hexagonal Ti2Fe12P7 (P-6) was studied in PBE, where its total magnetic moment per atom equals 0.05 μB per atom.

rhombohedral BaCo2As2O8 (R-3) was studied in r²SCAN, where its total magnetic moment per atom equals 0.46 μB per atom.

PdCo3 (R-3m) (-2.25% biaxial strain in the (0001) plane) was studied in rSCAN, where its total magnetic moment per atom equals 1.47 μB per atom.

Within PBE, Ca3Fe4Ga4 (I-43m) is found to have a total magnetic moment per atom of 0.59 μB per atom.

rhombohedral bismuth ferrite (-0.75% isotropic strain within the (0001) plane) was studied in PBE+U, where its total magnetic moment per atom equals 0.00 μB per atom. When BiFeO3 (perovskite) is measured, the saturation moment per atom is 0.01 μB (in a saturating field, 5 K, weak ferromagnetism of canted antiferromagnet, epitaxial film, SQUID magnetometry).

Within PBEsol, hexagonal LuNi5 (P6/mmm) (+1% [1-100] uniaxial strain) is found to have a total magnetic moment per atom of 0.27 μB per atom.

Within PBEsol, westerveldite (iron arsenide) (+0.75% isotropic strain within the (100) plane) is found to have a total magnetic moment per atom of 0.00 μB per atom.

Within PBE, trigonal EuSnN2 (P3m1) (+1.6% isotropic strain within the (0001) plane) is found to have a total magnetic moment per atom of 1.64 μB per atom.

Within LDA, tetragonal Mn2CoPd (P4/mmm) (remark: doubtful) is found to have a total magnetic moment per atom of 2.25 μB per atom.

Within r²SCAN, Cr3Tl2Se6O18 (P1) is found to have a total magnetic moment per atom of 0.14 μB per atom.

beta-H2CoO2 (-1.6% isotropic strain within the (0001) plane) was studied in r2SCAN+rVV10, where its total magnetic moment per atom equals 0.60 μB per atom.

Within LDA (VWN)+U, a nanosheet of cobalt(II) chloride (under an in-plane biaxial strain of +1.2%) is found to have a total magnetic moment per atom of 1.00 μB per atom.

Within r2SCAN+rVV10, HfVTiO6 (P3m1) (at 10 GPa) is found to have a total magnetic moment per atom of 0.11 μB per atom.

orthorhombic HfV3O8 (Pmmm) (+3% isotropic strain within the (001) plane) was studied in PBEsol, where its total magnetic moment per atom equals 0.25 μB per atom.

Within PBEsol, Co6Zn2CSe (P4/mmm) is found to have a total magnetic moment per atom of 0.44 μB per atom.

Within PW91, orthorhombic HFeSe2 (Pnnm) is found to have a total magnetic moment per atom of 0.23 μB per atom.

Within PBE+U, monoclinic MnAsO2F2 (C2/c) is found to have a total magnetic moment per atom of 0.67 μB per atom.

cubic cobalt orthosilicate (Fd-3m) (+3% equibiaxial strain in (001), other strain components zero) was studied in LDA, where its total magnetic moment per atom equals 0.86 μB per atom.

cubic K3FeF6 (Fm-3m) was studied in PBE+rVV10L, where its total magnetic moment per atom equals 0.50 μB per atom.

Within r²SCAN, trigonal SrCr2Si2O8 (P-3c1) is found to have a total magnetic moment per atom of 0.00 μB per atom.

Within vdW-DF-C09, rhombohedral nickel(II) bromide (R-3m) (+2.4% equibiaxial strain in (0001), other strain components zero) is found to have a total magnetic moment per atom of 0.67 μB per atom.

Within PBE, TiCoAl2 (Fm-3m) (at 4.5 GPa) (remark: doubtful) is found to have a total magnetic moment per atom of 0.00 μB per atom.

orthorhombic RuTaO4 (Cmmm) was studied in WC, where its total magnetic moment per atom equals 0.05 μB per atom.

Within PBEsol+U, monoclinic silver chromite (C2/m) (cell parameters taken from NaCrO2) is found to have a total magnetic moment per atom of 0.00 μB per atom.

Cu3Au-type NiPt3 (-3.6% isotropic strain within the (110) plane) was studied in PBE, where its total magnetic moment per atom equals 0.00 μB per atom.

cubic cesium hexachlororhenate (Fm-3m) was studied in r²SCAN, where its total magnetic moment per atom equals 0.33 μB per atom.

orthorhombic nickel(II) sulfate (Cmcm) was studied in PBEsol, where its total magnetic moment per atom equals 0.33 μB per atom.

Within revPBE, a nanosheet of vanadium(III) oxybromide (under an in-plane biaxial strain of +1%) is found to have a total magnetic moment per atom of 0.67 μB per atom.

Within PBE, rhombohedral RhCo (R-3m) (at a pressure of 3 GPa) is found to have a total magnetic moment per atom of 1.06 μB per atom.

tetragonal NiFe (P4/nmm) (-1% isotropic strain within the (110) plane) was studied in WC, where its total magnetic moment per atom equals 1.54 μB per atom. Measurements on unstrained NiFe (alloy, Fm-3m) find a saturation moment per atom of 1.64 μB (magnetic induction).

FeMnNi2 (P3m1) (on the lattice of FePtNi2) was studied in PBE, where its total magnetic moment per atom equals 1.86 μB per atom.

Within TPSS, trigonal VWS3Se (P3m1) is found to have a total magnetic moment per atom of 0.14 μB per atom.